Ni2AlAs(010) surface [Pmc21], 16.7 Å thin film by GGA-PBE -> computed bandgap energy 0.0 eV
PtIr [R-3m], (11-20) surface, 9.6 Å film by GGA-PBE -> computed bandgap energy 0.0 eV
Ga5P2As3 [Imm2], (100) surface, 7.9 Å film by r²SCAN -> computed bandgap energy 1.4 eV; vs experiment: bulk GaAs0.6P0.4 (alloy, F-43m): band gap = 1.91 eV (300 K)
InGa4P3As2 [Cm] by HSE06@PBE -> computed bandgap energy 1.6 eV